DFT results

With HSE06@PBE, we obtain for a sheet of Bi2Sb2Te3Se3 (+1.6% biaxial strain in its plane) an ionization potential of 5.6 eV. Experimentally, unstrained GeTe (Fm-3m) has a volume of 26.81 Å³/atom (diffraction). With PET-MAD-S 1.6 (machine-learned potential), we obtain for rhombohedral GeTe (+1.5% axial strain in the [11-20] direction) a volume of 28 Å³ per atom. Calculations on rhombohedral ordered Sn0.1Si0.9 (space group R3m) with LDA (remark: doubtful: it includes the strain energy of another functional's geometry) yield a formation energy of 0.1 eV per atom. Calculations on zincblende GaN (space group F-43m) with GFN1-xTB (tight binding) yield an energy relative to the wurtzite structure of -10.82 meV/atom.